Crystal  Space group  Case  Method  Remark  Result  experimental value
Sc4SbP2S  Cmmm  -  PBEsol  -  enthalpy of formation -1.50 eV/atom  -
perite (PbBiO2Cl)  -  -  HSE06  -  calculated direct band gap 3.173 eV  optical gap = 2.45 eV (at an unstated temperature, by diffuse reflectance, on a powder)
SnBr2  P63/m  neutral tin on the bromine site (2-fold site), 36 atoms per supercell  r2SCAN+rVV10  -  cell spin magnetic moment 1 μ_B; largest local magnetic moment (spin contribution) 0.225 μ_B  -
SnZnS2  P63mc  -  rVV10  -  compression modulus 40 GPa  -
Fe3Pt2  -  (001) slab, approximately 9 Å thick, {100} in cubic notation, with ruthenium replacing the outermost iron  r2SCAN  doubtful  workfunction 4.80 eV  -
Sc3SeS2  Immm  neutral Sc vacancy (site 2 of 2), 30-atom cell  optPBE-vdW  -  electronic DOS in a window of about ±0.4 eV centered on the Fermi energy 0.505 states/eV per atom  -
D0c Pt3Al  -  nickel-on-platinum substitution (site 1 of 2), 1 in every 24 substituted  PET-OMat-S (machine-learned potential)  -  ΔE_sub 0.36 eV  -
PdAl4Si  R-3m  (11-20) surface plane, film thickness 8.5 Å  mTASK  -  calculated energy gap 0.00 eV  -
Sc4GaGeC2  P-6m2  (11-20) surface plane, film thickness 6.5 Å  HISS  doubtful  electronic DOS in a window of about ±0.2 eV centered on the Fermi energy 0.191 states/eV per atom  -
Ta3W2N5  P-6m2  -  r2SCAN  -  lattice constant a 2.910 angstrom; c 14.36 angstrom  -
NbCl2BrI  Immm  neutral Cu interstitial, 30-atom cell  HISS  -  calculated widest DOS gap near the Fermi level E_F 1.028 eV; calculated E_LUMO − E_HOMO 0.973 eV; cell spin magnetic moment 1 μ_B; largest local magnetic moment (spin contribution) 0.343 μ_B  -
YCuS2  Pnma  (100) surface plane, film thickness 13.3 Å  PET-OMAD-S (machine-learned potential)  -  surface energy γ 0.55 J/m²  -
Pd3AsSe  C2/m  (001) surface plane, film thickness 12.8 Å  HSE03  -  electronic DOS in a window of about ±0.2 eV centered on the Fermi energy 0.524 states/eV per atom  -
MgB2C2  Pnnm  neutral carbon on the boron site, 60 atoms per supercell  MS1  doubtful: the moment doesn't fit the electron count, so bands are partly filled on this k-mesh  cell spin magnetic moment 0.805 μ_B; largest local magnetic moment (spin contribution) 0.169 μ_B  -
Zr4NiGa  P4/mcc  (101) surface plane, film thickness 8.2 Å  HSE06  -  electronic DOS in a window of about ±0.2 eV centered on the Fermi energy 0.724 states/eV per atom  -
V2PdAgS4  P-3m1  -  PBEsol  -  V/N 15.8 A^3/atom  -